## tetragonal CaSrF4 (P4/nmm), m/n superlattice, m = 2, n = 2
GGA-PBEsol results
average κL at 300 K: 4.213 W/(m·K)
in-plane (⊥ c) lattice thermal conductivity at 300 K: 4.615 W/(m·K)
phonon thermal conductivity along the c-axis at 300 K: 3.410 W/(m·K)
average lattice thermal conductivity of the isotopically pure crystal at 300 K: 4.219 W/(m·K)
experiment: CaSrF4 (alloy, Fm-3m): thermal conductivity = 3.38 W/(m K) (295 K)

## B2NP (P-4m2), +1.6% biaxial strain in the (001) plane
PET-OMat-S (machine-learned potential) results
average κL at 300 K: 53.56 W/(m·K)
in-plane (⊥ c) lattice thermal conductivity at 300 K: 55.76 W/(m·K)
phonon thermal conductivity along the c-axis at 300 K: 49.16 W/(m·K)
average lattice thermal conductivity of the isotopically pure crystal at 300 K: 55.68 W/(m·K)

## trigonal Al3InN4 (P3m1), ε_[0001] = +2%, uniaxial
PET-MAD-S 1.6 (machine-learned potential) results
average κL at 300 K: 93.35 W/(m·K)
in-plane (⊥ c) lattice thermal conductivity at 300 K: 119.1 W/(m·K)
phonon thermal conductivity along the c-axis at 300 K: 41.87 W/(m·K)
average lattice thermal conductivity of the isotopically pure crystal at 300 K: 93.89 W/(m·K)

## α-AlAgO2, P = 3 GPa
PET-OMat-S (machine-learned potential) results
average κL at 300 K: 40.72 W/(m·K)
in-plane (⊥ c) lattice thermal conductivity at 300 K: 43.42 W/(m·K)
phonon thermal conductivity along the c-axis at 300 K: 35.31 W/(m·K)
average lattice thermal conductivity of the isotopically pure crystal at 300 K: 41.28 W/(m·K)